AM05 predicts that SC16 aluminum arsenide (remark: without LO-TO splitting) has an ω_max(Γ) of 349 cm-1. Measurements on AlAs (zinc blende, F-43m) find a highest zone-centre phonon of 363 cm⁻¹ (Raman).

GLLB-SC predicts that AlGa3N4 in Cm, No. 8 has a theoretical direct band gap of 3.386 eV. Experiment gives AlGa3N4 (alloy, P63mc) a band gap of 3.95 eV (film, 106 nm, 300 K, spectroscopic ellipsometry).

PBEsol gives strontium magnesium tungstate in I4/m, No. 87 ((001)-plane biaxial strain: -2%) an E(ε) − E(0) of 7.989 meV per atom and an avg. in-plane stress (+ = tension) of -5.271 GPa.

PBEsol predicts that gallium arsenide in R-3m, No. 166 has a lowest zone-center optical phonon frequency (negative if imaginary) of 50.38 cm-1.

LDA gives MoO6W in P4/mmm, No. 123 (external pressure of 2.5 GPa) a DOS within ~0.2 eV of EF of 0.086 states/eV per atom.

PET-OMAD-S (machine-learned potential) gives Ge3N8Si3 in R3, No. 146 a lowest zone-center optical phonon frequency (negative if imaginary) of 167.3 cm-1.

LDA gives Re2S3Se in R3m (on the lattice of W2S3Se) a net spin moment of 0.03 μB per atom.

PBEsol gives C2HfZr in P4/mmm, No. 123 an average volume per atom of 12.5 Å³ per atom.

LDA predicts that Cs3Ca2Cl7 in I4/mmm (remark: doubtful: it includes the strain energy of another functional's geometry) has an E_f of -2.59 eV atom⁻¹.

PBEsol gives GaGeHSr in P3m1, No. 156 a K0 of 52 GPa.

r2SCAN gives MgMnSe2 in R3m, No. 160 (remark: not the ground state; doubtful: it includes the strain energy of another functional's geometry) an E_f of -1.18 eV atom⁻¹.

MACE-MPA-0 (machine-learned potential) gives Al2Ni7Si2 in P-6m2, No. 187 (remark: without LO-TO splitting) an ω_max(Γ) of 407 cm-1.

HSE06@PBE predicts that β-NOTa (under uniaxial strain of +2% in the [100] direction) has a theoretical Eg of 3.34 eV. Experiment gives unstrained NOTa (P21/c) a band gap of 2.5 eV.

AM05 predicts that NiAs-type RhBi in P63/mmc (remark: doubtful: differences from other cells or methods may come from unequal k-meshes, smearings or other settings; without LO-TO splitting) has an ω_max(Γ) of 205 cm-1.

PBEsol predicts that Ga3O7P in R3m, No. 160 (remark: without LO-TO splitting) has an ω_max(Γ) of 1109 cm-1.

PBEsol gives Mo3Ta in R-3m, No. 166 a DOS within ~0.2 eV of EF of 0.448 states/eV per atom, an average band velocity magnitude at EF of 7.518 10⁵ m/s, a direction-averaged ωp of 7.261 eV, a bare in-plane plasma frequency ωp,ab of 7.059 eV, a ħω_p,c of 7.647 eV and an orientationally averaged ρλ figure of merit of 8.566 10⁻¹⁶ Ω m².